Task: estimate the vdW-DF-C09 result for the potassium tin hydride KSnH (P2₁/m, monoclinic).
Answer: formation energy -0.31 eV/atom

Task: estimate the r2SCAN+SOC result for Mg3Au2In (P4/mmm).
Answer: density of states within about 0.2 eV of the Fermi level 0.314 states/eV per atom

Q: What does PBEsol give for the sodium lanthanum thallium iodide Na₂LaTlI₆ (R3, rhombohedral)?
A: The elastic Debye temperature is 87.98 K.

Task: estimate the MACE-MPA-0 (machine-learned potential) result for K₂MgSiS₄ (I4̄2m, tetragonal).
Answer: volume 24.2 Å³/atom

Q: What does PBEsol give for intermetallic Ag₂Cu₃ (C2/m, monoclinic)?
A: The phonon-limited resistivity at 300 K is 2.1 μΩ cm.

Q: What does PBEsol give for the indium aluminum phosphide In₃Al₄P₇ (R3m, rhombohedral) (+3.6% uniaxial strain along [1-100], other dimensions held)?
A: The mean distance to the nearest neighbour is 2.418 Å, the shortest distance from In to its first shell of neighbours is 2.517 Å and the longest distance from In to its first shell of neighbours is 2.566 Å.

Task: estimate the LDA result for FePtNi (I4mm) (+0.8% biaxial strain in the (110) plane).
Answer: density of states within about 0.2 eV of the Fermi level 0.933 states/eV per atom, mean Fermi velocity 3.556 10⁵ m/s, spin polarisation near the Fermi level -29.21 %, largest spin moment on one atom 2.594 μB, energy relative to the unstrained cell 1.355 meV/atom and mean in-plane stress, positive in tension 2.259 GPa

Task: estimate the r2SCAN+D3(BJ) result for CIN (R3m) (at 1 GPa).
Answer: volume 23.3 Å³/atom

Q: What does HSE06+D3(BJ) give for ordered Ta₀.₅Nb₀.₅S₀.₅Se₁.₅ (P3m1, trigonal)?
A: The density of states within about 0.2 eV of the Fermi level is 0.675 states/eV per atom, the shear modulus (Hill average) is 31.62 GPa, the Young's modulus (Hill average) is 81.22 GPa, the elastic constant C11 is 189.1 GPa, the elastic constant C12 is 61.68 GPa and the elastic constant C13 is 11.09 GPa.

Task: estimate the HSE06 result for MgCd2Zn2Te5 (R3m).
Answer: calculated band gap 1.69 eV

Q: What does PBEsol give for intermetallic Hf₂Mn₃Fe (R3̄m, rhombohedral) (-1% uniaxial strain along [0001]) (remark: without LO-TO splitting)?
A: The highest zone-center phonon frequency is 345 cm-1.

Q: What does r²SCAN give for inverse Heusler Ti₂CoGa (remark: doubtful)?
A: The formation energy is -0.30 eV/atom.

Task: estimate the HSE06 result for the sodium lead mercury chloride Na₂PbHgCl₆ (R3, rhombohedral) (-1.5% uniaxial strain along [1-100]).
Answer: calculated band gap 3.35 eV

Task: estimate the HSE06 result for Pb6S3Se2Te (C2/m).
Answer: calculated smallest direct gap 0.852 eV

Q: What does r2SCAN+SOC give for the strontium calcium ruthenium nitride Sr₃CaRuN₄ (P1, triclinic) (remark: doubtful: the gap is so narrow that the bands may be crossed or inverted)?
A: The calculated band gap is 0.06 eV.

Q: What does HSE06+BSE give for thortveitite (Sc2Si2O7) (C2/m) (+2.4% biaxial strain in the (001) plane, other dimensions held)?
A: The binding energy of the lowest direct exciton is 1.186 eV, the energy of the lowest bright exciton is 5.463 eV and the refractive index at 589 nm with excitons is 1.876.
When unstrained Sc2Si2O7 (C2/m) is measured, the refractive index is 1.785 (at 589 nm, middle principal value).

Task: estimate the mBEEF result for intermetallic CaCu₄Cd (F4̄3m, cubic).
Answer: density of states within about 0.2 eV of the Fermi level 0.527 states/eV per atom

Task: estimate the PBEsol result for ordered Hf₀.₅Zr₀.₅B₂ (Pmmm, orthorhombic).
Answer: elastic Debye temperature 814.5 K

Task: estimate the MACE-MPA-0+D3(BJ) (machine-learned potential) result for CaAgSeCl (R3̄m, rhombohedral).
Answer: shear modulus (Hill average) 16.61 GPa, Young's modulus (Hill average) 43.45 GPa, elastic constant C11 66.77 GPa, elastic constant C12 34.73 GPa, elastic constant C13 27.06 GPa and elastic constant C33 42.14 GPa

Q: What does LDA give for BaIr₂BP (I4mm, tetragonal)?
A: The formation energy is -0.70 eV/atom.

Q: What does TPSSh give for ordered Sr₀.₇₅Ca₀.₂₅Se₂ (P2, monoclinic)?
A: The calculated smallest direct gap is 1.373 eV.

Task: estimate the HSE06+D3(BJ) result for Hf₂H₄SeS₃ (Cm, monoclinic).
Answer: bulk modulus 21 GPa

Q: What does r²SCAN give for intermetallic ZnYScAl (F4̄3m, cubic)?
A: The calculated band gap is 0.00 eV.

Task: estimate the PET-OMat-S (machine-learned potential) result for Zr2RuRh (Fm-3m).
Answer: volume 17.7 Å³/atom

Q: What does optB88-vdW give for the rubidium calcium tin oxide Rb₂CaSnO₄ (P2/m, monoclinic)?
A: The formation energy is -2.18 eV/atom.

Q: What does HSE06 give for Ti₄AsSiN₂ (P6̄m2, hexagonal)?
A: The bulk modulus is 198 GPa.

Q: What does r²SCAN give for Al₆AsSb₅ (Pmm2, orthorhombic)?
A: The volume is 28.3 Å³/atom.

Task: estimate the DD-RSH-CAM result for 1T-HfS₂ (+3.6% shear strain between [1-100] and [11-20]).
Answer: calculated smallest direct gap 2.670 eV

Q: What does LDA give for InTe-II (+1.2% biaxial strain in the (111) plane)?
A: The calculated band gap is 0.00 eV.
Experiment gives unstrained InTe (tetragonal TlSe-type, I4/mcm) a band gap of 0.4 eV (77 K, scanning tunnelling spectroscopy).

Task: estimate the r²SCAN result for ordered Sc₀.₄Ga₀.₂Al₀.₄N (R3̄m, rhombohedral).
Answer: formation energy -1.42 eV/atom

Task: estimate the HSE03 result for CaHOAt (C2/m).
Answer: bulk modulus 21 GPa

Task: estimate the HSE12s result for intermetallic Co₆ZnGaPb₄ (P6/mmm, hexagonal) (remark: doubtful: the cell isn't fully relaxed).
Answer: calculated band gap 0.00 eV